Task: estimate the GGA-PBEsol result for LiInO2 [Cmmm].
Answer: softest optical mode frequency at q = 0 (negative if unstable) 54.83 cm^-1

Task: estimate the GGA-PBE result for ordered Sn0.5Ge0.5 [P63mc] (+2.4% biaxial strain in the (11-20) plane).
Answer: cell parameter a 4.455 angstrom, c 7.364 angstrom, mass density 5.117 g/cm³, average nearest-neighbor distance ⟨dNN⟩ 2.708 angstrom, minimum first-shell distance around Ge 2.708 angstrom and d_max from Ge to its first coordination shell 2.747 angstrom

Q: What does MACE-MPA-0 (machine-learned potential) give for CoNi2Si6 [Immm] (-1.5% uniaxial strain along [100])?
A: The cell volume per atom is 13 Å^3/atom.

Q: What does DFT-LDA give for ilmenite-type lithium tantalate?
A: The E_form is -3.1 eV atom⁻¹.
When LiTaO3 (rhombohedral, R3c) is measured, the formation enthalpy is -1416 kJ/mol (powder, 298 K, oxide melt solution calorimetry with thermochemical cycle).

Q: What does GGA-PBEsol give for Mo2N5Zr3 [R-3m] (-1% biaxial strain in the (0001) plane)?
A: The cell parameter a is 3.136 angstrom, the c is 38.27 angstrom, the mass density is 8.185 g/cm³, the average nearest-neighbor distance ⟨dNN⟩ is 2.206 angstrom, the minimum first-shell distance around Mo is 2.185 angstrom and the d_max from Mo to its first coordination shell is 2.186 angstrom.

Q: What does GGA-PBE give for CoCrGe2 [P21] (-2% uniaxial strain along [001])?
A: The DOS near EF (about ±0.2 eV) is 0.730 states/eV per atom, the spin polarization P close to the Fermi level is -14.55 %, the max. atomic spin moment ms is 0.862 μ_B, the strain energy Es is 3.052 meV per atom and the σ_uniaxial (tensile > 0) is -3.749 GPa.

Task: estimate the r²SCAN result for Al2Ga2GeO8 [C2/m].
Answer: E_form -2.5 eV atom⁻¹

Task: estimate the PBE+D4 result for ordered Cd0.5Zn0.5Se0.5S0.5 [Pmm2] (-2% biaxial strain in the (001) plane).
Answer: strain energy Es 3.658 meV per atom and mean in-plane stress σ∥ (positive = tensile) -1.234 GPa

Q: What does GGA-PBE give for CNTaTi [P4/mmm] (+1.8% shear strain between [001] and [100])?
A: The DOS near EF (about ±0.2 eV) is 0.352 states/eV per atom, the mean magnitude of the group velocity on the Fermi surface is 7.840 10⁵ m/s, the strain energy Es is 1.681 meV per atom and the shearing stress is 2.865 GPa.

Task: estimate the GGA-PBE result for infinite-layer FeO2Sr [P4/mmm].
Answer: cell volume per atom 14 Å^3/atom
Experiment gives it a volume of 13.84 Å³/atom (diffraction).

Q: What does GGA-PBE give for ordered Ge0.375Si0.625 [Cm] (+1% uniaxial strain along [100])?
A: The average electron effective mass is 0.27 m0.

Task: estimate the r²SCAN result for HfWMo2N4 [P3m1] (at 2.5 GPa).
Answer: DOS near EF (about ±0.2 eV) 0.343 states/eV per atom

Q: What does GGA-PBE give for ordered Ga0.5Al0.5N [P3m1] (-2% biaxial strain in the (0001) plane) (remark: doubtful: it includes the strain energy of another functional's geometry)?
A: The strain energy Es is 21.79 meV per atom.

Task: estimate the GGA-PBEsol result for B2CoMn [Pmn21] (+0.5% uniaxial strain along [100]).
Answer: cell parameter a 3.025 angstrom, b 5.208 angstrom, c 3.971 angstrom, mass density 7.194 g/cm³, average nearest-neighbor distance ⟨dNN⟩ 1.960 angstrom and minimum first-shell distance around Co 2.077 angstrom

Q: What does GGA-PBEsol give for HfN4Nb3 [R-3m]?
A: The calculated energy band gap is 0.0 eV.

Q: What does GGA-PBEsol give for C2SiZr [P63mc]?
A: The calculated minimum direct band gap is 0.645 eV.